Computed values

We ran HSE06@PBE on SnGe3Si2N8 (#6) and found that its calculated band gap is 3.3 eV.
When YLuO3 (#156) (-1% biaxial strain in the (11-20) plane) is calculated with mBJ, the calculated band gap is 6.0 eV.
When NbVO5 (#8) (+1.6% biaxial strain in the (001) plane, other dimensions held) is calculated with HSEsol, the calculated band gap is 3.0 eV.
When Li8HfO6 (R-3) is calculated with HSE06@PBE, the calculated band gap is 7.3 eV.
We ran rev-vdW-DF2 on NbSnSe2Te2 (P2/m) (-4.5% biaxial strain in the (001) plane, other dimensions held) and found that its calculated band gap is 0.0 eV.
When ScAlBN3 (#156) is calculated with HSEsol, the calculated band gap is 3.8 eV.
We ran DFT (r2SCAN) on HfNb5N6 (#12) (-2.4% uniaxial strain along [100]) and found that its calculated band gap is 0.0 eV.
We ran DFT (PBE) on Sc2CoZn4Pb4 (Pmm2) (on the lattice of Y2CoZn4Pb4) and found that its calculated band gap is 0.0 eV.
When NaLiNb2O6 (R3) is calculated with rSCAN, the calculated band gap is 3.6 eV.
When a 2D form of W2NbS3Se3 is calculated with DFT (PBE), the calculated band gap is 0.0 eV.
Measurements on SnO2 (tetragonal) find a band gap of 3.6 eV (bulk value). When SnO2 (#152) is calculated with hybrid DFT (HSE06), the calculated band gap is 3.4 eV.
In experiments on GaSb (phase not stated), the band gap is 0.7 eV (direct, Γ15v-Γ1c transition). We ran PBE+D3(BJ) on GaSb (R-3m) and found that its calculated band gap is 0.0 eV.
When LiSiNO (Pca21) (-3.6% uniaxial strain along [010], other dimensions held) is calculated with HSE06@PBE, the calculated band gap is 7.2 eV.
When Sr2TiTaO6 (#123) (+2.25% shear strain between [110] and [001]) is calculated with DFT (r2SCAN), the calculated band gap is 0.0 eV.
In the lab, Ag (Fm-3m) shows a band gap of 0 eV (a metal, no gap). When hcp Ag (P63/mmc) (started as hcp) is calculated with TPSS, the calculated band gap is 0.0 eV.
Measurements on InAs0.50Sb0.50 (alloy, zinc blende, F-43m) find a band gap of 0.11 eV (film, 5 K, magneto-infrared transmission). When CuPt-ordered In2AsSb is calculated with HSEsol, the calculated band gap is 0.0 eV.
We ran RPBE on ZrTi3Si8 (C222) (+0.5% biaxial strain in the (001) plane) and found that its calculated band gap is 0.0 eV.
Experimentally, unstrained CdS (P63mc) has a band gap of 2.42 eV (bulk). We ran HSE06@PBE on hexagonal CdS (+2% biaxial strain in the (0001) plane, other dimensions held) and found that its calculated band gap is 2.0 eV.
When stannite Cu2HgSiTe4 (I-42m) (+1.5% uniaxial strain along [110]) is calculated with DFT (PBE), the calculated band gap is 0.0 eV.
When GeSiO4 (P-421m) (-1.2% biaxial strain in the (001) plane) is calculated with HSE06@PBE, the calculated band gap is 5.1 eV.
When TiV2W3N6 (#44) (+3% uniaxial strain along [001], other dimensions held) is calculated with DFT (PBE), the calculated band gap is 0.0 eV.
We ran DFT (PBE) on ZrWMo4N6 (#156) and found that its calculated band gap is 0.0 eV.
We ran WC on TiZr2NbSi4 (#47) and found that its calculated band gap is 0.0 eV.
When Co3PdSi4 (#146) (+2% biaxial strain in the (10-10) plane, other dimensions held) is calculated with DFT (r2SCAN), the calculated band gap is 0.0 eV.